Computed values

L12-ordered Au3Cu, ε_[111] = -4.5%, uniaxial
functional: EAM (force field)
total energy per atom referenced to zero strain: 15.66 meV per atom
σ_uniaxial (tensile > 0): -7.217 GPa

monoclinic BaWAs3 [C2/m], under an applied pressure of 3 GPa
functional: TM
density of states within about 0.2 eV of the Fermi energy: 0.352 states/eV per atom

tetragonal Ti6Zn2C [P4/mmm]
functional: HSE06 hybrid DFT
E_f: -0.34 eV per atom

tetragonal LaCuSi3 [I4mm]
functional: PET-MAD-S 1.6 (machine-learned potential)
E_f: -0.45 eV per atom

tetragonal KCuInGaTe4 [I-4]
functional: PET-OMAD-S (machine-learned potential)
E_f: -0.31 eV per atom

Na2Li2SnO4 [C2/m]
functional: TASK
remark: doubtful
directionally averaged hole effective mass (harmonic mean): 2.251 m_0

orthorhombic Sc2S2Te [Immm]
functional: r2SCAN meta-GGA
calculated bandgap energy: 1.13 eV

trigonal Al2TaC3 [P-3m1], same cell size and shape as Zr2TaC3
functional: DFT-LDA
density of states within about 0.2 eV of the Fermi energy: 0.308 states/eV per atom

cubic LiNi2Sb [Fm-3m]
functional: r2SCAN meta-GGA
ρ_calc: 7.828 g/cm³
average nearest-neighbor distance ⟨dNN⟩: 2.569 Å
a-axis length: 5.933 Å
average distance from the Li site to its 8 nearest neighbors: 2.569 Å

wurtzite boron arsenide [P6_3mc], ε_[0001] = -4.5%, uniaxial
functional: GFN1-xTB (tight binding)
mean atomic volume: 12.6 A^3/atom
experiment: unstrained BAs (F-43m): volume 13.63 Å³/atom (diffraction)

GaAl2BP4 [Amm2]
functional: HSE06 hybrid DFT
mean atomic volume: 18.1 A^3/atom

cubic Na3SbS4 (sodium thioantimonate) [P-43m]
functional: DFT (PBEsol)
remark: doubtful
directionally averaged hole effective mass (harmonic mean): 2.630 m_0

In2Al3As3P2 [R3m], +0.5% biaxial strain in the (0001) plane
functional: DFT (PBEsol)
total energy per atom referenced to zero strain: 0.551 meV per atom
mean biaxial stress (tension positive): 0.737 GPa

trigonal Al3As2Sb [P3m1]
functional: r2SCAN meta-GGA
lowest Γ-point phonon frequency excluding acoustic modes (imaginary reported as negative): 57.47 1/cm
lattice thermal conductivity (κxx + κyy + κzz)/3 at 300 K: 47.42 W m⁻¹ K⁻¹
in-plane (⊥ c) lattice thermal conductivity at 300 K: 53.62 W m⁻¹ K⁻¹
κL,c(300 K): 35.03 W m⁻¹ K⁻¹
isotopically pure lattice thermal conductivity κ_pure at 300 K, averaged over x, y and z: 48.30 W m⁻¹ K⁻¹

tetragonal PtPd2Au [P4/mmm]
functional: DFT (PBEsol)
directionally averaged resistivity–mean free path product: 5.889 10⁻¹⁶ Ω m²
basal-plane ρλ: 5.800 10⁻¹⁶ Ω m²
ρλ product along [001]: 6.077 10⁻¹⁶ Ω m²
Poisson's ratio (Hill): 0.384
vL (polycrystal): 4.187 km/s
aggregate shear-wave velocity VS: 1.816 km/s

LiCuSc2Se4 [I-42m]
functional: DFT (PBEsol)
Debye temperature (elastic): 173.7 K

tetragonal KCo2P2 [I4/mmm]
functional: HSE06 hybrid DFT
mean atomic volume: 17.3 A^3/atom

tetragonal MgSiN2 (magnesium silicon nitride) [I-42d], under an applied pressure of 15 GPa
functional: DFT (PBEsol)
calculated bandgap energy: 3.51 eV
experiment: MgSiN2 (Pna21) at ambient pressure: band gap 5.6 eV (X-ray emission and absorption)

Rb2SiSe3 [P-1]
functional: MACE-MPA-0 (machine-learned potential)
remark: doubtful
isotropic shear modulus μ (Hill approximation): 5.15 GPa
Young's modulus (Voigt–Reuss–Hill average): 13.79 GPa
highest Γ-point phonon frequency of the simulation cell: 439.9 1/cm
Poisson's ratio (Hill): 0.338
vL (polycrystal): 2.462 km/s
aggregate shear-wave velocity VS: 1.217 km/s

triclinic Cu2Al2TeSeS2 [P1]
functional: HSE06 hybrid DFT
calculated bandgap energy: 2.36 eV

Ba2MgIn3 [Cm], at 2 GPa
functional: MACE-MPA-0 (machine-learned potential)
remark: without LO-TO splitting
maximum zone-center phonon frequency (no LO-TO splitting): 215 1/cm

rhombohedral TiAs2S6 [R3]
functional: HSE06+D3
calculated direct gap Eg,dir: 2.329 eV

monoclinic Mg2La2Ag2Si3Ge [C2]
functional: r2SCAN meta-GGA
calculated bandgap energy: 0.00 eV

orthorhombic Ge7C [Amm2]
functional: DFT-LDA
remark: without LO-TO splitting
maximum zone-center phonon frequency (no LO-TO splitting): 541 1/cm